{"compound": "AuSbO4", "space_group": "P21/c", "method": "DFT-r2SCAN", "theoretical least direct gap [eV]": 1.12}
{"compound": "AgCr₂CuMn₂O₈", "space_group": "Imm2, no. 44", "method": "r²SCAN+U", "theoretical least direct gap [eV]": 0.51}
{"compound": "B₆C₁₂N₇", "space_group": "R3̄c, no. 167", "method": "DFT-HSE06", "theoretical least direct gap [eV]": 0.95}
{"compound": "Al₂P₄Sr₃", "space_group": "C2/c, no. 15", "method": "DFT-HSE06", "theoretical least direct gap [eV]": 1.97}
{"compound": "S₈Sb₂Sc₂Ti", "space_group": "C2/m, no. 12", "method": "HSE06+D3", "theoretical least direct gap [eV]": 1.62, "theoretical band gap with spin-orbit coupling [eV]": 1.51, "density [g/cm³]": 3.55, "energy above competing phases [meV/atom]": 62}
{"compound": "CuAlTeS", "space_group": "Cc", "method": "DFT-HSE06", "theoretical least direct gap [eV]": 2.49, "theoretical band gap with spin-orbit coupling [eV]": 2.43}
{"compound": "Cu₂HoO₄", "space_group": "C2/c, no. 15", "method": "DFT-HSE06", "remark": "4f levels left out", "theoretical least direct gap [eV]": 1.88}
{"compound": "MgV2Se4", "space_group": "C2/m", "method": "HSE06+D3", "theoretical least direct gap [eV]": 1.56, "density [g/cm³]": 5.40}
{"compound": "O₉Ti₄Tl₂", "space_group": "C2/m, no. 12", "method": "DFT-HSE06", "theoretical least direct gap [eV]": 4.06}
{"compound": "Al₆Ba₃La₁₀Mo₄O₃₅Sr₂", "space_group": "Immm, no. 71", "method": "DFT-HSE06", "theoretical least direct gap [eV]": 1.12}
{"compound": "BiSc₃Te₆", "space_group": "Cm, no. 8", "method": "r²SCAN+rVV10", "theoretical least direct gap [eV]": 0.70}
{"compound": "F₃Sb", "space_group": "Ama2, no. 40", "method": "DFT-HSE06", "theoretical least direct gap [eV]": 6.34}
{"compound": "In3MoO6", "space_group": "Ia-3", "method": "DFT-HSE06", "theoretical least direct gap [eV]": 1.16}
{"compound": "Cs₂F₆Ni", "space_group": "Fm3̄m, no. 225", "method": "DFT-HSE06", "theoretical least direct gap [eV]": 4.85, "density [g/cm³]": 3.95}
{"compound": "AcFrPo₂", "space_group": "R3̄m, no. 166", "method": "DFT-HSE06", "theoretical least direct gap [eV]": 2.32, "theoretical band gap with spin-orbit coupling [eV]": 1.40}
{"compound": "GaLaO₅Tc", "space_group": "Pbam, no. 55", "method": "DFT-HSE06", "theoretical least direct gap [eV]": 3.20}
{"compound": "Cu4WO5", "space_group": "Cmc21", "method": "DFT-r2SCAN", "theoretical least direct gap [eV]": 0.61}
{"compound": "C14H6N6Se", "space_group": "P-1", "method": "DFT-HSE06", "theoretical least direct gap [eV]": 1.18}
{"compound": "AlB₃Mo₂O₉", "space_group": "P321, no. 150", "method": "r²SCAN+U", "theoretical least direct gap [eV]": 3.76}
{"compound": "InO₄Zn₂", "space_group": "P1̄, no. 2", "method": "DFT-r2SCAN", "theoretical least direct gap [eV]": 1.41}
{"compound": "hexagonal MnO₃Sr", "space_group": "P6₃/mmc, no. 194", "method": "r²SCANh", "theoretical least direct gap [eV]": 3.31, "density [g/cm³]": 5.50, "measured": "MnO3Sr (4H hexagonal perovskite, P63/mmc): band gap 2.5 eV (film, UV-Vis transmission)"}
{"compound": "AsFrK₂", "space_group": "Fm3̄m, no. 225", "method": "DFT-HSE06", "theoretical least direct gap [eV]": 1.14}
{"compound": "As₂Sr₄Te", "space_group": "I4̄2d, no. 122", "method": "DFT-HSE06", "theoretical least direct gap [eV]": 2.22}
{"compound": "Cs2KOsO6", "space_group": "P-421m", "method": "DFT-HSE06", "theoretical least direct gap [eV]": 2.76}
{"compound": "CaF₇NiY", "space_group": "P2₁, no. 4", "method": "r²SCAN+U", "theoretical least direct gap [eV]": 4.96}
{"compound": "B₃O₆Sb", "space_group": "C2, no. 5", "method": "DFT-HSE06", "theoretical least direct gap [eV]": 5.83}
{"compound": "CaIrO₄", "space_group": "P2/c, no. 13", "method": "DFT-HSE06", "theoretical least direct gap [eV]": 2.10}
{"compound": "LiN₃Si₂", "space_group": "Cmc2₁, no. 36", "method": "PBE0", "theoretical least direct gap [eV]": 7.75, "density [g/cm³]": 3.02, "energy above competing phases [meV/atom]": -106}
{"compound": "Al₂As₄CdSn", "space_group": "I4̄2m, no. 121", "method": "DFT-HSE06", "theoretical least direct gap [eV]": 1.45}
{"compound": "CuGdO₃", "space_group": "R3̄c, no. 167", "method": "r²SCAN+U", "theoretical least direct gap [eV]": 1.13}
{"compound": "FMoNa₃O₄", "space_group": "Pnma, no. 62", "method": "DFT-HSE06", "theoretical least direct gap [eV]": 6.23}
{"compound": "Ga₂SSe₂", "space_group": "Cc, no. 9", "method": "r²SCAN+rVV10", "theoretical least direct gap [eV]": 1.76}